Mg$_2$ScPb (space group #123) by DFT (PBEsol) (remark: without LO-TO splitting) -> top zone-centre optical mode 254 1/cm
In$_4$GaAs$_4$Sb (space group #160) by r2SCAN meta-GGA (remark: without LO-TO splitting) -> top zone-centre optical mode 249 1/cm
Cd$_3$Ag (space group #65) by PET-OMat-S (machine-learned potential) (remark: without LO-TO splitting) -> top zone-centre optical mode 152 1/cm
LiInCu4 (space group F-43m) by r2SCAN meta-GGA (remark: without LO-TO splitting) -> top zone-centre optical mode 315 1/cm
CaY$_2$S$_3$O (space group #8) by HSE06 hybrid DFT (remark: without LO-TO splitting) -> top zone-centre optical mode 407 1/cm
CO2 (space group C2) by DFT (PBEsol) (remark: without LO-TO splitting) -> top zone-centre optical mode 1291 1/cm; vs measured: CO2 (alpha-CO2 (cubic), Pa-3): highest zone-centre phonon = 2344 cm⁻¹ (film, 65 K, infrared transmission spectroscopy)
In3GaAs3Sb (space group Pmm2), on the lattice of In3GaP3Sb by MACE-MPA-0 (machine-learned potential) (remark: without LO-TO splitting) -> top zone-centre optical mode 252 1/cm
SrBePH (space group #156) by DFT (PBEsol) (remark: without LO-TO splitting) -> top zone-centre optical mode 1418 1/cm
TaNbV$_2$C$_3$ (space group #160) by DFT (PBEsol) (remark: without LO-TO splitting) -> top zone-centre optical mode 714 1/cm
SrMgAgAl2 (space group Imm2) by SevenNet-l3i5 (machine-learned potential) (remark: without LO-TO splitting) -> top zone-centre optical mode 260 1/cm
K2PbSnP2 (space group P3m1) by r2SCAN meta-GGA (remark: without LO-TO splitting) -> top zone-centre optical mode 301 1/cm
CdHgZn$_2$S$_4$ (space group #160), ε_[11$\bar{2}$0] = -1.5%, uniaxial by HSE06 hybrid DFT (remark: without LO-TO splitting) -> top zone-centre optical mode 333 1/cm
Ti2S (space group P63/mmc) by GFN1-xTB (tight binding) (remark: without LO-TO splitting) -> top zone-centre optical mode 312 1/cm
FeBi$_2$ (space group #58) by DFT (PBEsol) (remark: doubtful: it relaxed to a cell whose proportions differ from the given one's by over 8%; without LO-TO splitting) -> top zone-centre optical mode 242 1/cm
HgZn$_5$Se$_6$ (space group #156) by PET-MAD-S 1.6+D3(BJ) (machine-learned potential) (remark: without LO-TO splitting) -> top zone-centre optical mode 243 1/cm
ordered SnS$_{0.5}$Te$_{1.5}$ (space group #8) by r²SCAN+D3(BJ) (remark: without LO-TO splitting) -> top zone-centre optical mode 341 1/cm
Al$_3$P$_2$Sb (space group #119) by DFT (PBEsol) (remark: without LO-TO splitting) -> top zone-centre optical mode 411 1/cm
tricopper phosphide (Cu$_3$P) (space group #221) by SevenNet-l3i5 (machine-learned potential) (remark: without LO-TO splitting) -> top zone-centre optical mode 507 1/cm
Hg$_3$STe$_2$ (space group #44), cell parameters taken from Cd$_3$STe$_2$ by DFT (PBEsol) (remark: without LO-TO splitting) -> top zone-centre optical mode 250 1/cm
α-SnS (space group Pnma) by r2SCAN meta-GGA (remark: without LO-TO splitting) -> top zone-centre optical mode 295 1/cm
Ba$_2$LaSbO$_6$ (space group #148) by DFT (PBEsol) (remark: without LO-TO splitting) -> top zone-centre optical mode 700 1/cm
Ti$_2$SiGeO$_8$ (space group #119) by HSE06 hybrid DFT (remark: without LO-TO splitting) -> top zone-centre optical mode 988 1/cm
KRhTe$_2$ (space group #166) by PET-MAD-S 1.6 (machine-learned potential) (remark: without LO-TO splitting) -> top zone-centre optical mode 202 1/cm
HfCoNiSi3 (space group R3m), at 8 GPa by DFT (PBEsol) (remark: without LO-TO splitting) -> top zone-centre optical mode 372 1/cm